With GGA-PBE, we obtain for BiTiBaKO6 (F-43m, No. 216) (under 12 GPa) a cell parameter a of 8.031 Å, a mass per unit volume of 6.787 g/cm^3, an average distance from each atom to its closest neighbor of 2.133 Å and an average K-site bond length (12 nearest neighbors) of 2.840 Å.
Calculations on half-Heusler BiNiLu (F-43m, No. 216) with GGA-PBEsol yield a cell parameter a of 6.304 Å, a mass per unit volume of 11.73 g/cm^3, an average distance from each atom to its closest neighbor of 2.730 Å, a minimum distance from Lu to its nearest neighbors of 2.730 Å and a maximum first-shell Lu–neighbour separation r_max of 2.730 Å. In the lab, BiNiLu (F-43m) shows a = 6.34 Å (half-Heusler (MgAgAs type), single crystal, X-ray diffraction).
With GGA-PBE, we obtain for SiGe3N4O2 (P1, No. 1) (uniaxial strain ε = -0.8% along [010]) a cell parameter a of 5.107 Å, a b-axis lattice constant of 5.431 Å, a unit-cell parameter c of 5.489 Å, a mass per unit volume of 4.067 g/cm^3, an average distance from each atom to its closest neighbor of 1.744 Å and a minimum distance from Si to its nearest neighbors of 1.640 Å.
With GGA-PBEsol, we obtain for ordered Zr0.5Ti0.5Ir2 (F-43m, No. 216) a cell parameter a of 7.279 Å, a mass per unit volume of 15.64 g/cm^3 and an average distance from each atom to its closest neighbor of 2.718 Å.
Calculations on Sn2Cu3Ag3 (Pm, No. 6) (uniaxial strain ε = +3% along [100]) with GGA-PBE yield a cell parameter a of 5.092 Å, a b-axis lattice constant of 4.490 Å, a unit-cell parameter c of 6.037 Å, a mass per unit volume of 9.048 g/cm^3, an average distance from each atom to its closest neighbor of 2.736 Å and a minimum distance from Ag to its nearest neighbors of 2.742 Å.
Calculations on W4Se7Te (P3m1) (+3% biaxial strain in the (0001) plane) with PBE+D3(BJ) yield a cell parameter a of 3.406 Å, a unit-cell parameter c of 25.53 Å, a mass per unit volume of 9.166 g/cm^3, an average distance from each atom to its closest neighbor of 2.573 Å, a minimum distance from W to its nearest neighbors of 2.552 Å and a maximum first-shell W–neighbour separation r_max of 2.718 Å.
With GGA-PBE, we obtain for geikielite (MgTiO3) (R-3) a cell parameter a of 5.100 Å, a unit-cell parameter c of 14.03 Å, a mass per unit volume of 3.788 g/cm^3 and an average distance from each atom to its closest neighbor of 1.915 Å. Experimentally, it has a = 5.054, c = 13.905 Å (geikielite, powder, 298 K, after cooling from 890 C, X-ray diffraction) and a density of 3.91 g/cm³ (hexagonal).
With GGA-PBEsol, we obtain for Mo6WTa (Pm, No. 6) ((001) biaxial strain, ε = -0.5%) a cell parameter a of 2.719 Å, a b-axis lattice constant of 4.436 Å, a unit-cell parameter c of 10.37 Å, a mass per unit volume of 12.54 g/cm^3, an average distance from each atom to its closest neighbor of 2.704 Å and a minimum distance from Ta to its nearest neighbors of 2.719 Å.
Calculations on YMoFe11 (Imm2) with GGA-PBE yield a cell parameter a of 4.696 Å, a b-axis lattice constant of 8.422 Å and a unit-cell parameter c of 8.513 Å.
Calculations on In3AlN4 (Pm) (+3% biaxial strain in the (001) plane) with r²SCAN yield a cell parameter a of 5.724 Å, a b-axis lattice constant of 3.520 Å, a unit-cell parameter c of 5.835 Å, a mass per unit volume of 6.038 g/cm^3, an average distance from each atom to its closest neighbor of 2.043 Å and a minimum distance from N to its nearest neighbors of 1.907 Å.
With GGA-PBEsol, we obtain for wurtzite InAs (P63mc) (+0.5% biaxial strain in the (11-20) plane) a cell parameter a of 4.310 Å, a unit-cell parameter c of 7.098 Å, a mass per unit volume of 5.545 g/cm^3, an average distance from each atom to its closest neighbor of 2.639 Å, a minimum distance from As to its nearest neighbors of 2.639 Å and a maximum first-shell As–neighbour separation r_max of 2.652 Å. In the lab, unstrained InAs (cubic, F-43m) shows a density of 5.667 g/cm³ (300 K). In the lab, unstrained InAs (wurtzite, P63mc) shows a = 4.274 Å.
Calculations on a free-standing 2D crystal of InI with GGA-PBEsol yield a cell parameter a of 4.767 Å, an average distance from each atom to its closest neighbor of 3.165 Å, a geometric thickness (center to center of the outermost atoms) of 3.478 Å, a minimum distance from In to its nearest neighbors of 3.165 Å and a maximum first-shell In–neighbour separation r_max of 3.385 Å.
With PBE+D3(BJ), we obtain for ordered HfS1.5Se0.5 (P3m1, No. 156) ((0001) biaxial strain, ε = -3%) a cell parameter a of 3.524 Å, a unit-cell parameter c of 11.79 Å, a mass per unit volume of 6.973 g/cm^3, an average distance from each atom to its closest neighbor of 2.540 Å, a minimum distance from S to its nearest neighbors of 2.511 Å and a maximum first-shell S–neighbour separation r_max of 2.526 Å.
With GGA-PBE, we obtain for Ni3Cu3Sn2 (Pmm2) (at 2 GPa) a cell parameter a of 4.294 Å, a b-axis lattice constant of 5.410 Å, a unit-cell parameter c of 4.653 Å, a mass per unit volume of 9.282 g/cm^3, an average distance from each atom to its closest neighbor of 2.603 Å and a minimum distance from Sn to its nearest neighbors of 2.655 Å.
Calculations on Ti3Co3Ge2Si (P-6) (-1% biaxial strain in the (0001) plane) with GGA-PBEsol yield a cell parameter a of 5.973 Å, a unit-cell parameter c of 3.763 Å, a mass per unit volume of 7.053 g/cm^3, an average distance from each atom to its closest neighbor of 2.387 Å, a minimum distance from Si to its nearest neighbors of 2.272 Å and a maximum first-shell Si–neighbour separation r_max of 2.558 Å.
With GGA-PBEsol, we obtain for AlTi3N (Pm-3m, No. 221) (under 6 GPa) a cell parameter a of 4.043 Å, a mass per unit volume of 4.638 g/cm^3, an average distance from each atom to its closest neighbor of 2.189 Å, a minimum distance from Al to its nearest neighbors of 2.859 Å, a maximum first-shell Al–neighbour separation r_max of 2.859 Å and a volumetric strain of -3.187 %. When AlTi3N (cubic antiperovskite, Pm-3m) at ambient pressure is measured, a = 4.11 Å.